{"compound": "ThMgO3", "space_group": "Pnma, No. 62", "system": "ISPIN = 1", "method": "r2SCAN+U", "formation energy per atom [eV/atom]": -3.7}
{"compound": "TlCsO", "space_group": "C2/m, No. 12", "method": "r2SCAN+rVV10", "theoretical density [g/cm³]": 7.13, "energy above the convex hull of competing phases [meV atom⁻¹]": -98, "atomisation energy per atom [eV/atom]": 3.13}
{"compound": "CsSbS2", "space_group": "C2/c, No. 15", "method": "r2SCAN+rVV10", "volume [Å³/atom]": 36, "expt.": "CsSbS2 (P21/c): volume 32.64 Å³/atom (diffraction)"}
{"compound": "LiRb2Sb", "space_group": "Cmcm, No. 63", "method": "HSE06", "computed band gap [eV]": 1.4}
{"compound": "Co7NiCu2", "space_group": "R-3m", "method": "r2SCAN", "remark": "the magnetic order is undecided", "magnetic moment [μB/atom]": 1.3}
{"compound": "CuFeMn6Ge", "space_group": "Pmn21, No. 31", "method": "r2SCAN", "theoretical density [g/cm³]": 7.00, "atomisation energy per atom [eV/atom]": 3.54, "total density of states (TDOS) at E_F [per eV per atom]": 0.645}
{"compound": "WC-type niobium(III) nitride", "method": "PBE", "formation energy per atom [eV/atom]": -1.1, "expt.": "NbN (hexagonal): formation enthalpy -56.8 kcal/mol"}
{"compound": "ScNb4B6", "space_group": "Cmmm", "method": "r2SCAN", "formation energy per atom [eV/atom]": -0.9}
{"compound": "LiNdO2", "space_group": "P-4m2", "method": "r2SCAN", "formation energy per atom [eV/atom]": -2.9}
{"compound": "half-Heusler titanium cobalt antimonide", "method": "PBE", "formation energy per atom [eV/atom]": -0.7}
{"compound": "Na2PdH3", "space_group": "Cmmm", "method": "HSE06", "formation energy per atom [eV/atom]": -0.3}
{"compound": "Mn3CaGe4O12", "space_group": "Im-3, No. 204", "method": "r2SCAN", "volume [Å³/atom]": 10}
{"compound": "TaInEu2O6", "space_group": "P21/c, No. 14", "method": "r2SCAN", "volume [Å³/atom]": 13}
{"compound": "ThNa2S3", "space_group": "C2/c, No. 15", "method": "HSEsol", "formation energy per atom [eV/atom]": -1.8}
{"compound": "AlPt4Si", "space_group": "I41/amd, No. 141", "method": "r2SCAN", "formation energy per atom [eV/atom]": -0.9}
{"compound": "CrMn3N", "space_group": "P4/mmm", "method": "PBE", "magnetic moment [μB/atom]": 0.1}
{"compound": "HgCaCs2Br6", "space_group": "Fm-3m, No. 225", "method": "HSE06", "computed min. direct gap [eV]": 3.06}
{"compound": "Al2Ga2Eu", "space_group": "I4/mmm, No. 139", "method": "r2SCAN", "magnetic moment [μB/atom]": 1.4, "expt.": "saturation moment per atom 1.4 μB (tetragonal ordered BaAl4-type, Al on 4d and Ga on 4e, single crystal, 1.8 K, magnetisation isotherms up to 7 T)"}
{"compound": "TlGeCl3", "space_group": "P63mc, No. 186", "system": "ISPIN = 1", "method": "r2SCAN", "theoretical density [g/cm³]": 2.65, "atomisation energy per atom [eV/atom]": 2.97}
{"compound": "NaCl", "space_group": "Cmmm", "method": "r2SCAN", "formation energy per atom [eV/atom]": -2.0, "expt.": "NaCl (Fm-3m): formation enthalpy -411.2 kJ/mol (298 K, Kubaschewski thermochemical tables)"}
{"compound": "Ga3PtMn4", "space_group": "P4/mmm, No. 123", "method": "r2SCAN", "volume [Å³/atom]": 14}
{"compound": "CaCO3 (calcium carbonate)", "space_group": "P21/m, No. 11", "method": "PBE", "volume [Å³/atom]": 12, "expt.": "CaCO3 (R-3c): volume 12.23 Å³/atom (298 K, diffraction)"}
{"compound": "Hf3N3SeCl", "space_group": "R3m", "method": "r2SCAN+rVV10", "magnetic moment [μB/atom]": 0.0}
{"compound": "ScIn3", "space_group": "I4/mmm", "method": "r2SCAN", "bulk modulus B_0 [GPa]": 66}
{"compound": "SnAg2BaSe4", "space_group": "I222, No. 23", "method": "HSE06", "computed band gap [eV]": 1.0, "expt.": "band gap 1.42 eV (298 K, diffuse reflectance)"}
{"compound": "Cd2AgTlSe4", "space_group": "Cm, No. 8", "method": "r2SCAN+rVV10", "computed band gap [eV]": 0.0}
{"compound": "Ce3B2N4", "space_group": "Immm, No. 71", "method": "r2SCAN", "volume [Å³/atom]": 13, "expt.": "volume 13.40 Å³/atom (diffraction)"}
{"compound": "IrBaSbF", "space_group": "P4/mmm, No. 123", "method": "r2SCAN", "magnetic moment [μB/atom]": 0.0}
{"compound": "FeKO", "space_group": "I4/mmm, No. 139", "method": "r2SCAN", "volume [Å³/atom]": 21}
{"compound": "InEr4Sb5", "space_group": "R-3m, No. 166", "method": "r2SCAN", "Er d-projected density of states at the Fermi level [per eV per Er atom]": 0.28}
{"compound": "CrBe2SrN4", "space_group": "P31c, No. 159", "method": "HSE06", "computed band gap [eV]": 1.9}
{"compound": "Os3UB2", "space_group": "P6/mmm, No. 191", "method": "PBE", "maximum magnetic moment on an individual atom [μ_B]": 1.24, "volume magnetization μ_0M [T]": 0.00, "spin polarization ratio at the Fermi energy (absolute value) [%]": 0.0, "energetic preference for ferromagnetism over the lowest-lying alternative ordering [meV per magnetic atom]": -4}